Calculated properties

* TlFeO3 in R-3c, -2% biaxial strain in the (10-10) plane: revTPSS D(E) averaged from about 0.2 eV below to about 0.2 eV above EF 0.438 states/eV per atom, spin polarisation near the Fermi level -44.89 %, highest spin magnetic moment among all atomic sites 2.795 μB
* LiNbO3-type ZnGeO3 in R3c, +2% biaxial strain in the (10-10) plane: PET-OMat-S+D3(BJ) (machine-learned potential) atomic volume 10.0 Å³ per atom
* SrTaNb2O6 in Amm2: SevenNet-l3i5 (machine-learned potential) formation energy per atom -2.23 eV/atom
* BaSrTi2O6 in P4/mmm: PBE lattice parameter along the a axis 3.988 Å, c-axis length 7.972 Å, density ρ 5.457 g/cm^3, average nearest-neighbor distance 2.146 Å, closest interatomic contact involving titanium 1.951 Å
* VWS4 in P-6m2: r2SCAN+rVV10 D(E) averaged from about 0.2 eV below to about 0.2 eV above EF 0.141 states/eV per atom, spin polarisation near the Fermi level -57.48 %, highest spin magnetic moment among all atomic sites 0.959 μB
* L10 NiFe in P4/mmm: WC D(E) averaged from about 0.2 eV below to about 0.2 eV above EF 0.653 states/eV per atom, mean Fermi speed 4.551 10⁵ m/s, spin polarisation near the Fermi level -40.25 %, highest spin magnetic moment among all atomic sites 2.608 μB [experimental value: NiFe (alloy, Fm-3m): ordered moment 2.6 μB (for Fe, neutron diffuse scattering)]
* Rb2CdHfSe4 in P-6m2, +1.5% biaxial strain in the (0001) plane, other dimensions held: rev-vdW-DF2 (remark: doubtful) D(E) averaged from about 0.2 eV below to about 0.2 eV above EF 0.550 states/eV per atom
* VWC in Pmn2_1, +1.6% uniaxial strain along [100]: PBEsol atomic volume 11.6 Å³ per atom
* In2GaSe3 in Immm: LAK D(E) averaged from about 0.2 eV below to about 0.2 eV above EF 0.281 states/eV per atom
* Li6V2O7 in C2/m: PBE+U highest spin magnetic moment among all atomic sites 0.980 μB
* MgMnF4 in Cmmm: BLYP+U net magnetic moment μ 0.83 μB/atom
* KNa2SbBr6 in P4/m: r2SCAN+rVV10 orientationally averaged effective hole mass (harmonic average) 0.444 m₀
* NiHg4 in Im-3m: LDA D(E) averaged from about 0.2 eV below to about 0.2 eV above EF 0.260 states/eV per atom
* InGa2ScN4 in P-42m, -1% uniaxial strain along [100]: MACE-MPA-0 (machine-learned potential) strain energy 0.354 meV/atom, σ_uniaxial (tensile > 0) -0.839 GPa
* Cs2ClBr in P4/mmm: r2SCAN (remark: without LO-TO splitting) highest-frequency Γ mode without LO–TO splitting 126 cm⁻¹
* zinc-blende CdTe in F-43m, +0.75% biaxial strain in the (001) plane: PBEsol (remark: without LO-TO splitting) highest-frequency Γ mode without LO–TO splitting 142 cm⁻¹ [experimental value: unstrained CdTe (F-43m): highest zone-centre phonon 141 cm⁻¹ (Raman scattering)]
* LaAgOTe in P3m1: SevenNet-l3i5+D3(BJ) (machine-learned potential) incompressibility 60 GPa
* WVS2Te2 in P-6m2: LDA (remark: doubtful: it includes the strain energy of another functional's geometry) formation energy per atom -0.64 eV/atom
* In2Ga3As2Sb3 in Cm: PET-OMat-S (machine-learned potential) incompressibility 44 GPa
* BaSnTi2O6 in Amm2: WC atomic volume 12.8 Å³ per atom
* Rb2PtS2 in Immm, -3.6% uniaxial strain along [100], other dimensions held: HSE06@PBE calculated direct gap Eg,dir 3.061 eV
* In4Te2SeS in Cm: PET-OMAD-S+D3(BJ) (machine-learned potential) atomic volume 29.4 Å³ per atom
* CuAlGeSe4 in I-4, -1% biaxial strain in the (100) plane: PBEsol orientationally averaged effective hole mass (harmonic average) 0.270 m₀, strain energy 1.034 meV/atom, average in-plane stress (tensile positive) -0.704 GPa
* AuHg in P6_3/mmc: PBEsol atomic volume 22.3 Å³ per atom
* ScPb2TaO6 in P4/mmm, started as P4/mmm: r2SCAN (remark: doubtful) orientationally averaged effective hole mass (harmonic average) 0.518 m₀
* TaWReAsP2 in Cm: LDA formation energy per atom -0.41 eV/atom
* CaCu5-type LaCo5 in P6/mmm, +2% biaxial strain in the (0001) plane: PBEsol D(E) averaged from about 0.2 eV below to about 0.2 eV above EF 1.678 states/eV per atom, spin polarisation near the Fermi level -80.82 %, highest spin magnetic moment among all atomic sites 1.630 μB [experimental value: unstrained LaCo5 (P6/mmm): ordered moment 1.6 μB (for Co, 293 K, time-of-flight neutron powder diffraction)]
* MnSe in P63/mmc: MS2 (remark: not the ground state) electronic density of states at the Fermi level N(EF) 0.205 states/eV per atom, mean Fermi speed 3.122 10⁵ m/s, spin polarisation near the Fermi level 5.81 %, highest spin magnetic moment among all atomic sites 4.430 μB
* SbB7P8 in P-6m2: PBE+D3(BJ) D(E) averaged from about 0.4 eV below to about 0.4 eV above EF 0.199 states/eV per atom
* SiGe in P-6m2, on the lattice of SiSn: PBE calculated band gap 0.00 eV [experimental value: Si0.5Ge0.5 (alloy, amorphous): optical gap 1.43 eV (film, hydrogenated a-Si,Ge:H, about 50 at.% Ge, magnetron sputtered, Tauc plot)]
* PbSiGe2 in P3m1: rev-vdW-DF2 calculated band gap 0.00 eV
* Hf5CuSn3 in P6_3/mcm, +1.2% uniaxial strain along [0001]: PBEsol atomic volume 20.0 Å³ per atom